Simulation summary

HSE06 predicts that Ge-site Ni (NiGe) in WGe2 (I4/mmm) (10% Ni) has an electronic density of states near the Fermi level (within about 0.4 eV) of 0.292 states/eV per atom.
DD-RSH-CAM predicts that Se-site S (SSe) (site 1 of 2) in Tl2Hg3Se4 (C2/c) (1 in 16) has a calculated largest energy gap near the Fermi level of 1.999 eV and a calculated electronic gap between occupied and empty levels of 1.999 eV. Measurements on undoped Tl2Hg3Se4 (C2/c) find an optical gap of 1.57 eV (at an unstated temperature).
HSE06 predicts that Sn-site Ni (NiSn) in chalcopyrite ZnSnAs2 (1 in 8) (remark: doubtful: it includes the strain energy of another functional's geometry) has a ΔE_sub of 2.03 eV.
HSE06 gives Ir2Pt (100) (I4/mmm) (6.8 Å film) (remark: doubtful: it includes the strain energy of another functional's geometry) a γ_surf of 2.81 J m⁻².
LDA predicts that H3OBr (R3m) has a harmonic mean of the directional hole effective masses of 1.373 m₀.
r²SCAN+rVV10 predicts that a neutral V vacancy in VNi6Si (P4/mmm) (32-atom cell) has an electronic density of states near the Fermi level (within about 0.4 eV) of 0.760 states/eV per atom.
HSE12s predicts that a (10-11) film of Ta6Mo (about 8 Å thick ({653} on the underlying cubic axes)) has a calculated bandgap of 0.00 eV.
r2SCAN gives FrPbSb (110) (C2/m) (8.6 Å film) a γ_surf of 0.27 J m⁻².
r2SCAN predicts that a neutral C interstitial in LaZrN2 (R-3m) (28-atom cell) has a maximum displacement of a host atom from its unrelaxed position of 0.532 Å.
r²SCAN+SOC predicts that a neutral Mg vacancy (site 2 of 5) in CaMg14Zr (P4/mmm) (32-atom cell) has an electronic density of states near the Fermi level (within about 0.4 eV) of 0.568 states/eV per atom.
HSE12s gives Hf3N (11-20) (R-3c) (11.0 Å film) (remark: doubtful: it includes the strain energy of another functional's geometry) a γ_surf of 2.69 J m⁻².
optPBE-vdW predicts that a neutral Se-on-Te antisite (site 1 of 2) in InGa3TeSe3 (P1) (32-atom cell, from the pure elements) (remark: doubtful: it includes the strain energy of another functional's geometry) has a defect formation energy of -0.60 eV.
r2SCAN predicts that NiAu2Sb6 (11-20) (P-31m) (13.6 Å film) has an electronic density of states near the Fermi level (within about 0.2 eV) of 0.452 states/eV per atom.
PBEsol+DMFT gives a neutral Fe-on-Ti antisite in TiFeCoSn (F-43m) (32-atom cell) a largest lasting magnetic moment of any d shell in the paramagnetic regime of 2.488 Bohr magnetons and a maximum equal-time d-shell moment of 2.683 Bohr magnetons.
r2SCAN predicts that Zn2Ge2Sb3P (C2) has a density of 5.355 g cm⁻³, an average nearest-neighbor distance ⟨d_NN⟩ of 2.468 Å, a lattice parameter a of 13.12 Å, a lattice constant b of 5.972 Å, a unit cell dimension c of 5.930 Å and a conventional unit cell angle β of 116.2 degrees.
r2SCAN gives YFe2Ge2 (I4/mmm) a magnetic moment per atom of 0.92 Bohr magnetons per atom.
r2SCAN gives a neutral vacant In site (VIn) (site 2 of 2) in CuIn2Se3Cl (P1) (35-atom cell, from the pure elements) a defect formation energy of 2.70 eV.
r2SCAN gives TiAu2Zn2 (Cmcm) an average volume per atom of 15.9 Å3/atom.
SevenNet-0 (machine-learned potential) gives La-site Sr (SrLa) in LaAl3O6 (C2/c) (1 in 4) a ΔE_sub of 2.84 eV.
HLE16 gives beta-Mg2P2O7 an electron effective mass of 0.58 m₀.
r²SCAN+D3(BJ)+SOC gives Sc-site Mo (MoSc) in AlB2-type ScB2 (1 in 18) (remark: doubtful: it includes the strain energy of another functional's geometry) a ΔE_sub of 0.26 eV.
r2SCAN gives NbPt2 (100) (Immm) (5.6 Å film) a γ_surf of 2.35 J m⁻².
HSE06 predicts that Hf3ZrNi4Ga2BiSb (C2) has an average volume per atom of 17.9 Å3/atom.
BLYP gives LaInO (P4/nmm) a calculated bandgap of 0.00 eV.